## PaUCo$_{2}$ [P222$_{1}$]
r2SCAN results
ΔE$_{f}$: -0.16 eV atom⁻¹

## TlScO$_{2}$ [R-3m]
HSE06, of the electrons alone, at long wavelengths results
refractive index anisotropy (Δn): 0.498
RI: 2.741

## Er$_{2}$MgCdGa$_{6}$ [Imm2]
r2SCAN results
ΔE$_{f}$: -0.43 eV atom⁻¹

## Li2BaSnSe4 [I-42m, tetragonal]
HSE06 results
calculated min. direct gap: 2.61 eV
calculated band gap with SOC: 2.60 eV
lab value: band gap 2.18 eV (powder), band gap 2.18 eV (tetragonal)

## SrNiGe$_{3}$ [I4mm]
r2SCAN results
net magnetization: 0.00 μB per atom

## LiCaAl2Si2 [P63/mmc]
a learned potential, which relaxed it where DFT didn't results
volume after relaxation with a machine-learning potential only: 19.95 A^3/atom
formation energy E$_{f}$ from a purely MLIP-based relaxation: -0.272 eV atom⁻¹
MLIP E$_{hull}$ (MLIP-relaxed structure): 64 meV per atom

## K$_{2}$CdF$_{4}$ [I4/mmm]
r2SCAN results
net magnetization: 0.00 μB per atom

## Rb$_{4}$CdSb$_{2}$ [R-3m]
r2SCAN+rVV10 results
ΔE$_{f}$: -0.52 eV atom⁻¹

## Li3MnCuAs2 [P63mc]
r2SCAN results
net magnetization: 0.00 μB per atom

## Pd3PtAl3Si [R3]
phonons alone in PBEsol, at 300 K results
electron mean free path at 300 K: 11.3 nm

## NH$_{4}$InCl$_{4}$ [I4$_{1}$/a]
the Bethe-Salpeter equation (on r2SCAN's bands) results
total oscillator strength of the first bright excitonic transition: 0.48 per nm³
singlet-triplet splitting of the lowest excitons: 311.5 meV
polarization-maximized oscillator strength of the lowest bright excitonic transition: 0.7 per nm³
lowest singlet exciton binding energy from the Bethe–Salpeter equation: 1.468 eV
E(first bright exciton) − E(S$_{1}$): 0.000 meV

## Yb2Tl [P63/mmc]
r2SCAN results
mass per unit volume: 10.62 g cm⁻³
cohesive energy: 2.46 eV atom⁻¹
N(E$_{F}$): 1.982 per eV per atom